[DFT (r2SCAN)] InPS₄ (C2/m): r2SCAN band gap without spin-orbit coupling = 1.71 eV; vs observed: InPS4 (I-4): band gap = 3.44 eV
[DFT (r2SCAN)] intermetallic Hf₉W₄Co (P6₃/mmc): first-neighbor distance r(Hf–Co) = 2.55 Å, W–W nearest-neighbor distance = 2.69 Å, first-neighbor distance r(Hf–W) = 2.90 Å